{"formula": "cubic Mo₃Rh", "sg": "Pm-3n, #223", "xc": "HSE03+SOC", "volume [Å³/atom]": 15}
{"formula": "Ag2MgGeS2Se2", "sg": "Fmm2", "xc": "DFT (PBEsol)", "volume [Å³/atom]": 23}
{"formula": "rock-salt NaBr", "sg": "Fm-3m, #225", "experiment": "volume = 26.65 Å³/atom (305 K, diffraction)", "xc": "WC", "volume [Å³/atom]": 26}
{"formula": "CdHg3Se3Te", "sg": "R3m", "xc": "Stillinger-Weber (force field)", "volume [Å³/atom]": 29}
{"formula": "tetragonal NaInGeO₄", "sg": "I-4, #82", "xc": "r2SCAN+rVV10", "volume [Å³/atom]": 16}
{"formula": "orthorhombic Ga₃AlPAs₃", "sg": "Amm2, #38", "xc": "r2SCAN meta-GGA", "volume [Å³/atom]": 22}
{"formula": "Hf3Se4Te2", "sg": "P3m1", "xc": "DFT-LDA", "volume [Å³/atom]": 25}
{"formula": "monoclinic PtSnSeS₂", "sg": "C2/m, #12", "xc": "rev-vdW-DF2", "volume [Å³/atom]": 25}
{"formula": "monoclinic KAuI₂", "sg": "C2/m, #12", "xc": "optB88-vdW", "remark": "doubtful: it relaxed to a cell whose proportions differ from the given one's by over 8%", "volume [Å³/atom]": 52}
{"formula": "AgGaSTe", "sg": "Cc", "xc": "PET-MAD-S 1.6 (machine-learned potential)", "volume [Å³/atom]": 26}
{"formula": "ZrGa2Al", "sg": "I-4m2", "xc": "SCAN", "volume [Å³/atom]": 17}
{"formula": "YHOSe", "sg": "P21/m", "xc": "OFR2", "volume [Å³/atom]": 16}